AlAgZn (P-6m2); HSE06 hybrid DFT; formation energy from the elements 0.11 eV per atom
MgAl₂O₄ (Imma); GGA-PBEsol; formation energy from the elements -3.00 eV per atom [experiment: MgAl2O4 (spinel, Fd-3m): formation enthalpy = -2299.3 kJ/mol (298 K)]
Nb₂N (P6₃/mmc); GGA-PBEsol; formation energy from the elements -0.77 eV per atom [experiment: Nb2N (hexagonal, P63/mmc): formation enthalpy = -253.1 kJ/mol (298 K)]
Y2IrGa3 (Cm); OFR2 (remark: doubtful: it includes the strain energy of another functional's geometry); formation energy from the elements -0.81 eV per atom
CdPbSSe (R3m); mBEEF (remark: doubtful: it includes the strain energy of another functional's geometry); formation energy from the elements -0.53 eV per atom
NbRh2 (Cmcm); r²SCAN+rVV10; formation energy from the elements -0.45 eV per atom
CuGa₇ (Fm3̄m); PET-OMat-S (machine-learned potential); formation energy from the elements 0.06 eV per atom
AgAlCl₄ (I4̄); r2SCAN meta-GGA; formation energy from the elements -1.41 eV per atom
Pb₃Hf₂ZrO₉ (P3m1); r2SCAN meta-GGA; formation energy from the elements -2.75 eV per atom
Ge2BiInTe5 (Cm); LAK (remark: doubtful: it includes the strain energy of another functional's geometry); formation energy from the elements -0.07 eV per atom
Y4PSb3 (Cmmm); GGA-PBEsol; formation energy from the elements -1.29 eV per atom
MgHg₃SeTe₃ (R3m); r2SCAN meta-GGA; formation energy from the elements -0.43 eV per atom
LuAlO₃ (Pmc2₁); r2SCAN meta-GGA; formation energy from the elements -3.53 eV per atom
LiYTeSe (R3m); r2SCAN meta-GGA; formation energy from the elements -1.74 eV per atom
BaNi₂Si₂N (I4/mmm); r2SCAN meta-GGA; formation energy from the elements -0.74 eV per atom
CsSrBiBr₆ (P312); optPBE-vdW; formation energy from the elements -1.75 eV per atom
Co₂Ni₂GeTi (P4mm); AM05 (remark: doubtful: it includes the strain energy of another functional's geometry); formation energy from the elements -0.13 eV per atom
CsVCl₆ (F4̄3m); MS2 (remark: doubtful: it includes the strain energy of another functional's geometry); formation energy from the elements -1.38 eV per atom
Pb₃HfTi₂O₉ (P4mm); HSE06 hybrid DFT; formation energy from the elements -2.42 eV per atom
V8SiGe3 (P422); MACE-MPA-0 (machine-learned potential); formation energy from the elements -0.23 eV per atom
ordered Ba₀.₃₇₅Sr₀.₆₂₅Sn₂ (Pm); HSE06 hybrid DFT; formation energy from the elements -0.51 eV per atom
Hf2Se3S (P-3m1); MS0 (remark: doubtful: it includes the strain energy of another functional's geometry); formation energy from the elements -1.44 eV per atom
Cs₂GeCl₂I₂ (I4/mmm); PET-OMAD-S (machine-learned potential); formation energy from the elements -1.39 eV per atom
NaNCO (R3m); WC; formation energy from the elements -0.95 eV per atom [experiment: formation enthalpy = -405 kJ/mol (298.15 K, critically evaluated thermochemical data)]
Fe₃MnCo₂ (Cmmm); GGA-PBEsol (remark: doubtful); formation energy from the elements -0.01 eV per atom
TiNbCoAl5 (P4/mmm); BEEF-vdW; formation energy from the elements -0.29 eV per atom
BaAg₂SnS₂Se₂ (C2); GGA-PBEsol; formation energy from the elements -0.75 eV per atom
ScInS₂ (R3̄m); HSE06 hybrid DFT; formation energy from the elements -1.47 eV per atom
SbPSSe2 (Cm); MS1 (remark: doubtful: it includes the strain energy of another functional's geometry); formation energy from the elements 0.02 eV per atom
NaInTiF₆ (P312); r²SCAN+SOC; formation energy from the elements -3.15 eV per atom
Hg₄CdSeTe₄ (R3m); vdW-DF-cx; formation energy from the elements -0.12 eV per atom
ordered Ge₀.₂₅Sn₀.₇₅ (I4̄2d); GGA-PBEsol; formation energy from the elements 0.02 eV per atom